[optB88-vdW] FeCoPtNi (Pmmm), -1.6% biaxial strain in the (010) plane: density of states within about 0.2 eV of the Fermi level = 0.734 states/eV per atom, mean Fermi velocity = 3.710 10⁵ m/s, spin polarisation near the Fermi level = -46.79 %, largest spin moment on one atom = 2.920 μB, energy relative to the unstrained cell = 5.833 meV/atom, mean in-plane stress, positive in tension = -4.177 GPa
[r2SCAN] TiS2 (P-3m1): density of states within about 0.2 eV of the Fermi level = 0.103 states/eV per atom
[optB88-vdW] Ta4NbC5 (R-3m), +1% biaxial strain in the (0001) plane: density of states within about 0.2 eV of the Fermi level = 0.351 states/eV per atom
[PBE+D3(BJ)] Li2InSb (P4/mmm), +2.4% biaxial strain in the (001) plane: density of states within about 0.2 eV of the Fermi level = 0.305 states/eV per atom
[r2SCAN] NbS2 (niobium disulphide) (R3m), at 8 GPa: density of states within about 0.2 eV of the Fermi level = 0.774 states/eV per atom, mean Fermi velocity = 2.843 10⁵ m/s
[PBE] Ti2CSi (Pmm2), +2.4% biaxial strain in the (001) plane: density of states within about 0.2 eV of the Fermi level = 0.572 states/eV per atom, mean Fermi velocity = 2.279 10⁵ m/s
[rev-vdW-DF2] CuN2 (Cmcm), at 20 GPa: density of states within about 0.2 eV of the Fermi level = 0.442 states/eV per atom
[PBE] MoPt2 (Immm), +4.5% shear strain between [001] and [010]: density of states within about 0.2 eV of the Fermi level = 0.598 states/eV per atom, mean Fermi velocity = 5.422 10⁵ m/s
[PBE] Ru4SiGe (P-6m2): density of states within about 0.2 eV of the Fermi level = 1.299 states/eV per atom, spin polarisation near the Fermi level = -33.47 %, largest spin moment on one atom = 0.636 μB
[PBEsol] IrNi3Ge2Si2 (Pm), +2% biaxial strain in the (001) plane: density of states within about 0.2 eV of the Fermi level = 0.305 states/eV per atom, energy relative to the unstrained cell = 8.330 meV/atom, mean in-plane stress, positive in tension = 5.014 GPa
[PBE] BaSrTa2O6 (Amm2): density of states within about 0.2 eV of the Fermi level = 0.246 states/eV per atom
[PBEsol] W2Nb3 (Fmmm), +2% biaxial strain in the (001) plane, other dimensions held: density of states within about 0.2 eV of the Fermi level = 0.825 states/eV per atom, energy relative to the unstrained cell = 19.07 meV/atom, mean in-plane stress, positive in tension = 9.159 GPa
[PW91] FeB-type titanium monosilicide (Pnma): density of states within about 0.2 eV of the Fermi level = 0.300 states/eV per atom
[vdW-DF-cx] GaVS2Se2 (P-4m2): density of states within about 0.2 eV of the Fermi level = 0.494 states/eV per atom, spin polarisation near the Fermi level = 59.89 %, largest spin moment on one atom = 1.052 μB
[PBEsol] LaMnZn2 (P4/mmm), -3% uniaxial strain along [100], other dimensions held: density of states within about 0.2 eV of the Fermi level = 0.756 states/eV per atom, spin polarisation near the Fermi level = -7.16 %, largest spin moment on one atom = 3.254 μB, energy relative to the unstrained cell = 4.288 meV/atom, uniaxial stress, positive in tension = -2.571 GPa
[RPBE+SOC] Pt3Se4Te2, nanosheet: density of states within about 0.2 eV of the Fermi level = 0.287 states/eV per atom
[revPBE] ZrNi3GeSi3 (Pm), on the lattice of TiNi3GeSi3: density of states within about 0.2 eV of the Fermi level = 0.539 states/eV per atom
[r2SCAN] ZrTiC2 (P4/mmm): density of states within about 0.2 eV of the Fermi level = 0.135 states/eV per atom, shear modulus (Hill average) = 176.0 GPa, Young's modulus (Hill average) = 423.5 GPa, elastic constant C11 = 468.3 GPa, elastic constant C12 = 130.7 GPa, elastic constant C13 = 111.7 GPa
[PBEsol] MnMoS3 (P2_1/m), on the lattice of TiMoS3: density of states within about 0.2 eV of the Fermi level = 0.527 states/eV per atom, spin polarisation near the Fermi level = -12.42 %, largest spin moment on one atom = 2.500 μB
[PBEsol] FePd (iron palladium) (Pm-3m), at 4.5 GPa (remark: not the ground state): density of states within about 0.2 eV of the Fermi level = 1.407 states/eV per atom, mean Fermi velocity = 2.806 10⁵ m/s, spin polarisation near the Fermi level = -86.24 %, largest spin moment on one atom = 3.022 μB; vs observed: FePd (CuAu (L1_0) type, ordered, P4/mmm) at ambient pressure: ordered moment = 2.9 μB (for Fe, extrapolated to 0 K, neutron diffraction and magnetization)
[PBE] tetrataenite (NiFe): density of states within about 0.2 eV of the Fermi level = 0.636 states/eV per atom, mean Fermi velocity = 4.658 10⁵ m/s, spin polarisation near the Fermi level = -45.38 %, largest spin moment on one atom = 2.630 μB, energy relative to the CuPt type structure = -70.25 meV/atom; vs observed: NiFe (alloy, Fm-3m): ordered moment = 2.6 μB (for Fe, neutron diffuse scattering)
[PBE] TaTiN2 (Imm2): density of states within about 0.2 eV of the Fermi level = 0.678 states/eV per atom, mean Fermi velocity = 2.482 10⁵ m/s
[PBE] InB2P3 (P3m1), at 8 GPa: density of states within about 0.2 eV of the Fermi level = 0.192 states/eV per atom
[PBE] NiSi2 (nickel disilicide) (Fm-3m): density of states within about 0.2 eV of the Fermi level = 0.291 states/eV per atom, mean Fermi velocity = 6.643 10⁵ m/s